compound, space group, system, expt., functional, remark, enthalpy of formation [eV atom⁻¹]
ULi2O4, No. 65, -, "ULi2O4 (Pnma): formation enthalpy -1970 kJ/mol (298.15 K, solution calorimetry)", SevenNet-l3i5 (machine-learned potential), -, -2.6
Ag3Pt4, No. 146, -, -, HSE06, doubtful: it includes the strain energy of another functional's geometry, 0.0
KPN2, Fd-3m, -, -, HSE06, doubtful: two programs disagree under PBEsol, -0.6
Zn3HgCsAs3, No. 25, -, -, PBEsol, -, -0.2
GeIrF6, No. 143, -, -, SevenNet-0 (machine-learned potential), -, -1.7
LuY4LaO9, No. 8, -, -, WC, doubtful: it includes the strain energy of another functional's geometry, -3.8
Li3NbS2Se2, Cc, Cc order with 53% unlike pairs, -, HSE06, -, -1.2
AgLiNaF6, No. 163, -, -, SevenNet-l3i5 (machine-learned potential), -, -1.8
GaIn2Mg3Sr3, No. 189, -, -, SOGGA, -, -0.3
Be4NaAs3, No. 166, -, -, HSE06, doubtful: it includes the strain energy of another functional's geometry, -0.3
Zn2HgBeSe4, No. 160, -, -, PET-OMAD-S (machine-learned potential), -, -0.5
ordered InAs0.4Sb0.6, No. 71, -, -, GAM, doubtful: it includes the strain energy of another functional's geometry, 0.3
Y2O, No. 141, -, -, LDA, doubtful: it includes the strain energy of another functional's geometry, -2.2
Ca2MgHg4Ga3, P-4m2, -, -, LDA, doubtful: it includes the strain energy of another functional's geometry, -0.5
zircon-type LuVO4, I41/amd, -, -, r2SCAN, -, -3.3
PdPt2AsTe, P21/m, -, -, r2SCAN, -, -0.2
HfTa2VC3, R3m, -, -, r2SCAN, -, -0.7
TiS3, Cmcm, -, -, rev-vdW-DF2, -, -1.2
PtFe, No. 166, -, PtFe (P4/mmm): formation enthalpy -46 kJ/mol (high-temperature direct synthesis calorimetry), r2SCAN, -, -0.2
PtFeHfSi2, No. 119, -, -, RPA@r2SCAN, doubtful: it includes the strain energy of another functional's geometry, -0.6
LiO2, No. 225, -, -, RPA@r2SCAN, -, 0.0
ordered MgHf0.5Zr0.5IrGa, No. 115, -, -, optB88-vdW, doubtful: it includes the strain energy of another functional's geometry, -0.5
Al8Ni2Co, No. 2, -, -, MACE-MPA-0 (machine-learned potential), -, -0.3
Cd3Ti2, No. 43, -, -, PET-OMat-S (machine-learned potential), -, 0.2
NbSn3S5Se3, Cm, -, -, r2SCAN, -, -0.6
GaScGd, No. 139, -, -, PET-OMat-S (machine-learned potential), -, -0.5
SnCd4S4Te, No. 160, -, -, PBEsol, -, -0.4
BiHf2As, No. 166, -, -, RPA@r2SCAN, -, -0.6
ordered Sb0.5P0.5As2Al2, No. 160, -, -, PBEsol, -, -0.2
TiAlLaO5, No. 15, -, -, r2SCAN, -, -3.5
InCaNaF6, No. 143, -, -, LDA, doubtful: it includes the strain energy of another functional's geometry, -3.3
In6PAs5, No. 146, -, -, SCAN, doubtful: it includes the strain energy of another functional's geometry, -0.3